Calculated properties

crystal & symmetry & case & measured & theory & remark & result \\
\hline
Hg$_3$HfCl$_6$ & P$\bar{1}$ & - & - & rev-vdW-DF2 & - & calculated lowest direct bandgap 1.80 eV \\
LaCuBi$_2$ & P4/nmm & - & - & r2SCAN meta-GGA & - & total magnetic moment per atom 0.0 Bohr magnetons per atom \\
S$_3$BrCl & Pc & - & - & the Bethe-Salpeter equation (on r²SCAN's bands) & - & Bethe-Salpeter binding energy E$_b$ of the first singlet exciton 0.518 eV; first bright exciton energy above S$_1$ 363 meV; singlet–triplet energy gap ΔE$_{ST}$ 582.7 meV \\
MgCu$_2$Ge & Fm$\bar{3}$m & - & - & r²SCAN, for the best-conducting or the mean polarisation & above a zero of ε1 at 1.05 eV that is too damped to count & lowest plasmon energy for the most conductive or the average polarisation 15.88 eV \\
LuBiO$_3$ & R3c & - & - & at 0 K, r²SCAN+D4 & - & max. clamped EO coefficient r$_{ij}$ 20.39 pm/V; highest clamped EO figure of merit n³r 233.7 pm/V; best-direction ratio of clamped n³r to the dielectric constant along the field 7.87 pm/V \\
Rb$_2$HgS$_2$ & Pbam & - & - & r²SCAN+rVV10 & - & mean refractive index change per unit pressure 34.69 10⁻³ per GPa; largest stress-optical coefficient 26.54 per TPa; maximum acousto-optical figure of merit n⁶p²/(ρv³) for longitudinal sound waves 67.84 10⁻¹⁵ s³/kg; max. Brillouin FOM (n⁷p²/ρv) 925 10⁻⁹ m² s/kg \\
Ba$_2$YVO$_6$ & Amm2 & - & - & r2SCAN meta-GGA & - & enthalpy of formation -3.2 eV atom⁻¹ \\
LaTaON2 & Imma & - & LaTaON2 (alloy, Imma): band gap 2.0 eV (optical measurement) & HSE06 hybrid DFT & - & calculated lowest direct bandgap 1.48 eV \\
RbSn2F5 & Imm2 & - & - & r²SCAN+rVV10 & - & decomposition energy ΔE$_d$ (compound minus competing phases) 6 meV per atom \\
HfTi2Os3 & P4/mmm & pair: Hf Ti & - & a learned potential, in random cells that it relaxed and DFT didn't & - & chemical ordering energy from an ML potential on its own optimized structures, without DFT reoptimization 7 meV per atom \\
LaPtSi$_3$ & I4mm & - & - & PBEsol, harmonic & - & lowest Γ-point optical phonon frequency (PBEsol, negative if imaginary) 105 cm^-1; GGA-PBEsol frequency of the top Gamma-point phonon excluding the LO shift 388 cm^-1; PBEsol frequency of the softest cell-doubling mode (negative values denote imaginary modes) 76 cm^-1; PBEsol frequency of the most unstable phonon mode (negative, or 0 if no mode is unstable) 0 cm^-1; ω$_{max}$ (PBEsol phonons) 409 cm^-1; average phonon frequency (PBEsol) 212 cm^-1 \\
Tl$_3$SbS$_4$ & I$\bar{4}$3m & - & - & r²SCAN+rVV10 & - & frequency of the lowest Γ-point optical mode -10 cm^-1; maximum zone-center phonon frequency with LO-TO splitting 361 cm^-1 \\
LuCo$_2$Si$_2$ & I4/mmm & - & - & DFT (PBEsol) & - & bulk resistivity at room temperature 14 μΩ cm \\
AgBr & Cmmm & - & AgBr (Fm-3m): refractive index 2.25 (printed as n_e) & r²SCAN, of the electrons alone & - & index of refraction (n) 2.315; linear birefringence 0.152 \\
Li$_4$CaSn$_4$Te$_7$ & P2$_1$/m & - & - & r²SCAN+rVV10 & - & calculated E$_g$ 0.7 eV \\
CaF2-type CoSi$_2$ & - & - & plasma energy 5.8 eV (optical) & r²SCAN, from the optical spectrum & - & plasma frequency of the Drude term 6.55 eV \\
Li$_2$LuGa & Fm$\bar{3}$m & - & - & r2SCAN meta-GGA & - & enthalpy of formation -0.3 eV atom⁻¹ \\
BaTi$_2$Se$_4$ & P2/m & - & - & DFT (PBEsol) & the magnetic order is undecided & maximum atomic magnetic moment μ$_{max}$ 0.26 μ_B; volume magnetization μ$_{0M}$ 0.03 T; magnitude of the spin polarisation of the Fermi-level density of states 28 %; energy change from FM to the most stable non-FM ordering 3 meV per magnetic atom \\
PbSnI4 & P21/m & - & - & r2SCAN meta-GGA & - & average intralayer effective mass of electrons at the r²SCAN level 0.23 m_0 \\
Rb2NaInI6 & Fm-3m & - & - & r²SCAN+rVV10 & - & maximum eigenvalue of the hole effective-mass tensor 1.25 m_0; splitting between the top two valence bands at the VBM 0.00 eV; minimum CB to CB+1 separation ΔE$_{min}$ around the CBM 2.95 eV; smallest energy separation to the next band among states near the valence band maximum 0.00 eV; splitting between the spin-up and spin-down conduction band minima 0.00 eV; energy separation between the VBM and the opposite-spin valence band edge 0.00 eV \\
BaPt2Ga2 & I4/mmm & - & - & r2SCAN meta-GGA & - & volume 21 A^3/atom \\
K$_2$MoO$_3$(TeO$_3$) & R3m & - & - & r2SCAN meta-GGA & - & total magnetic moment per atom 0.0 Bohr magnetons per atom \\
KZnP & P6$_3$/mmc & - & - & an independent-particle absorption spectrum (r²SCAN+rVV10, shifted to HSE06's gap) & - & 589 nm birefringence 0.935; n at 589 nm 2.97; calculated energy of the absorption threshold above the fundamental gap 0.05 eV \\
ZnTaF$_6$ & R$\bar{3}$m & - & - & HSE06 hybrid DFT & - & enthalpy of formation -3.0 eV atom⁻¹ \\
ordered Hf$_{0.5}$Zr$_{0.5}$Cl$_3$ & P$\bar{3}$1m & - & - & r²SCAN+rVV10 & - & density 3.87 g/cm3; decomposition energy ΔE$_d$ (compound minus competing phases) 42 meV per atom; cohesive energy E$_c$ 4.63 eV atom⁻¹ \\
AgYTe$_2$ & P3m1 & - & - & r²SCAN, averaged at 300 K & - & average effective mass of holes 0.56 m_0 \\
NaTl$_2$Sn & I4/mmm & - & - & isotropic Eliashberg theory in PBEsol & - & superconducting critical temperature T$_c$ from the isotropic Eliashberg equations 2.5 K \\
Sb(SeO3)F & P21/m & - & - & r²SCAN+D4 & - & total magnetic moment per atom 0.0 Bohr magnetons per atom \\
ZnIn$_2$S$_4$ & P3m1 & - & ZnIn2S4 (layered hexagonal): density 4.38 g/cm³ & r2SCAN meta-GGA & - & density 4.33 g/cm3 \\
ordered Cd$_{0.8}$Zn$_{0.2}$Te & I$\bar{4}$ & temperature: 300, bands: hse06, carriers: electrons, doping: 19 & - & r²SCAN's bands fitted to HSE06's (with spin-orbit coupling) & - & E$_g$ of the adopted band structure in HSE06 with spin-orbit interaction 1.39 eV \\
Ra$_2$SrI$_6$ & I4/mmm & - & - & r2SCAN meta-GGA & - & high-frequency relative permittivity 3.53 \\
CH$_2$ClF & P2$_1$ & - & - & rev-vdW-DF2 & - & enthalpy of formation -0.6 eV atom⁻¹ \\